Computed values

formula & symmetry & system & observed & method & result \\
\hline
KSrCO3F & P-6m2 & +1.5% uniaxial strain along [0001], other dimensions held & unstrained KSrCO3F (P-6m2): optical gap = 6.36 eV (single crystal, UV transmission cut-off wavelength) & HSE06@PBE & theoretical E$_{g}$ 5.93 eV \\
trigonal BeZnS$_{2}$ & P3m1 & +1.5% biaxial strain parallel to (0001) & - & PBE & strain energy E$_{s}$ 3.661 meV per atom; average in-plane stress (σ$_{xx}$ + σ$_{yy}$)/2 (tensile > 0) 2.367 GPa \\
rhombohedral Ga$_{3}$Al$_{2}$As$_{4}$P & R3m & - & - & PBE & V/N 23.0 Å3/atom \\
trigonal SnNb$_{3}$C$_{2}$Ge$_{2}$ & P3m1 & - & - & PBE & DOS within ~0.2 eV of E$_{F}$ 0.746 states/eV per atom \\